DFT results

Compound & Space group & Case & Theory & Remark & Result & measured \\
\hline
cubic Mn₃Si & Pm3̄m, cubic & - & LAK & doubtful & atomic volume 14.4 Å3/atom & Mn3Si (Fm-3m): volume = 11.71 Å³/atom (diffraction) \\
orthorhombic TiWAs₂ & Imm2, orthorhombic & - & PET-OMat-S (machine-learned potential) & without LO-TO splitting & highest optical phonon frequency at Γ 322 cm⁻¹ & - \\
Ag2SeP & R-3m & at 7.5 GPa & PBEsol & - & atomic volume 17.2 Å3/atom & - \\
trigonal SbBN₂ & P3̄m1, trigonal & +4.5% [0001] uniaxial strain, lateral dimensions fixed & HSE06@PBE & - & theoretical minimum direct energy gap 2.701 eV & - \\
trigonal Co₂NI & P3m1, trigonal & - & PBEsol & - & average Fermi velocity 1.884 10⁵ m/s; near-EF spin polarization -12.33 % & - \\
orthorhombic HfTi₃O₈ & Immm, orthorhombic & - & HSE06 & - & theoretical bandgap energy 3.54 eV & - \\
cubic In₄AsN₃ & P4̄3m, cubic & - & PBE & - & lattice constant a 5.327 Å; theoretical density 6.331 g/cm^3; average nearest-neighbor distance ⟨dNN⟩ 2.279 Å; minimum first-shell distance around As 2.518 Å; d_max from As to its first coordination shell 2.518 Å & - \\
HfTaMoC3 & P-3m1 & -2.25% uniaxial strain along [11-20] & PBEsol & - & D(E) averaged from about 0.4 eV below to about 0.4 eV above EF 0.340 states/eV per atom; strain energy Es 9.066 meV/atom; σ_uniaxial (tensile > 0) -11.05 GPa & - \\
InSe & Fm-3m & on the lattice of InTe & PBEsol & - & D(E) averaged from about 0.2 eV below to about 0.2 eV above EF 0.650 states/eV per atom; average Fermi velocity 6.580 10⁵ m/s & - \\
tetragonal Ba₂TiSnO₆ & P4/mmm, tetragonal & ε_[100] = +3%, uniaxial & HSE06 & - & theoretical bandgap energy 3.66 eV & - \\
Hf2CN & C2 & +0.75% biaxial strain in the (001) plane & PBE & - & d_max from C to its first coordination shell 2.313 Å; (001) out-of-plane strain -0.423 % & - \\
CoNiSi4 & Imma & - & SevenNet-0 (machine-learned potential) & - & ΔE relative to the R3̄m configuration 0.051 meV/atom & - \\
rhombohedral Ge₁₃Si & R3m, rhombohedral & -1.5% isotropic strain within the (101̄0) plane & PBEsol & doubtful: the gap is so narrow that the bands may be crossed or inverted & theoretical bandgap energy 0.04 eV & - \\
trigonal HfZrNbN₃ & P3̄m1, trigonal & -3% isotropic strain within the (0001) plane & PBEsol & - & D(E) averaged from about 0.4 eV below to about 0.4 eV above EF 0.322 states/eV per atom; strain energy Es 30.26 meV/atom; mean in-plane stress (negative in compression) -14.70 GPa & - \\
K2Co2ZrO6 & C2/m & - & PBE+U & - & magnetic moment per atom 0.00 μB/atom & - \\
hexagonal Bi₂InGaO₆ & P6̄m2, hexagonal & at the lattice parameters of Y₂InGaO₆ & PBEsol & - & theoretical bandgap energy 1.11 eV & - \\
tetragonal CrN & I4/mmm, tetragonal & at 2.5 GPa & PBEsol & - & maximum spin magnetic moment on a single atom 2.105 μB & CrN (phase not stated) at ambient pressure: ordered moment = 2.4 μB (for Cr, 77 K) \\
tetragonal LaNiSi & I4₁md, tetragonal & - & r2SCAN+rVV10 & - & D(E) averaged from about 0.2 eV below to about 0.2 eV above EF 0.727 states/eV per atom & - \\
orthorhombic MoCr₂Ge₆ & C222, orthorhombic & - & PBE & - & atomic volume 14.5 Å3/atom & - \\
rhombohedral V₂CN & R3̄m, rhombohedral & - & PBE & - & D(E) averaged from about 0.2 eV below to about 0.2 eV above EF 0.564 states/eV per atom; average Fermi velocity 3.783 10⁵ m/s & - \\
orthorhombic Pb₂SnSSe₂ & Immm, orthorhombic & - & PBE & - & atomic volume 28.7 Å3/atom & - \\
tetragonal ScY₂AlN₄ & P4̄2m, tetragonal & - & HSE06 & - & theoretical minimum direct energy gap 1.993 eV & - \\
trigonal Sc₂GaN₃ & P3̄m1, trigonal & - & PBEsol & - & shear modulus (VRH average) 119.2 GPa; Young's modulus (Voigt–Reuss–Hill average) 302.3 GPa; second-order elastic constant C11 424.2 GPa; second-order elastic constant C12 132.1 GPa; second-order elastic constant C13 102.2 GPa & - \\
wurtzite BP & - & -0.5% isotropic strain within the (0001) plane & PBE & - & theoretical bandgap energy 1.01 eV & unstrained BP (adamantine, F-43m): band gap = 2.0 eV (300 K) \\
trigonal TaNBr & P3̄m1, trigonal & +1.5% isotropic strain within the (0001) plane & PBE+D3(BJ) & - & D(E) averaged from about 0.4 eV below to about 0.4 eV above EF 0.534 states/eV per atom; strain energy Es 8.003 meV/atom; mean in-plane stress (negative in compression) 4.787 GPa & - \\
rhombohedral CoCu₃ & R3̄m, rhombohedral & - & PET-OMat-S (machine-learned potential) & - & shear modulus (VRH average) 58.77 GPa; Young's modulus (Voigt–Reuss–Hill average) 156.3 GPa; second-order elastic constant C11 261.8 GPa; second-order elastic constant C12 119.2 GPa; second-order elastic constant C13 87.98 GPa; second-order elastic constant C33 265.0 GPa & - \\
monoclinic HfSiO₄ & C2, monoclinic & at 4 GPa & vdW-DF-cx & - & electron band mass 2.06 m₀ & - \\
monoclinic K₄Na₄SiGe₃As₈ & C2, monoclinic & -1.2% isotropic strain within the (001) plane & PBE0@PBE & - & theoretical minimum direct energy gap 2.134 eV & - \\
TiMoN2 & P-3m1 & - & revTPSS & - & D(E) averaged from about 0.2 eV below to about 0.2 eV above EF 0.273 states/eV per atom; average Fermi velocity 3.628 10⁵ m/s & - \\
trigonal PtAs₂ & P3̄m1, trigonal & - & PBE & - & D(E) averaged from about 0.2 eV below to about 0.2 eV above EF 0.411 states/eV per atom; average Fermi velocity 10.48 10⁵ m/s & - \\
orthorhombic KNaGeAs₂ & Ima2, orthorhombic & - & MS2 & - & theoretical bandgap energy 1.01 eV & - \\
ScGa2AlO6 & R3 & R3 order with 23% unlike pairs & revPBE & doubtful: it includes the strain energy of another functional's geometry & heat of formation -2.34 eV per atom & - \\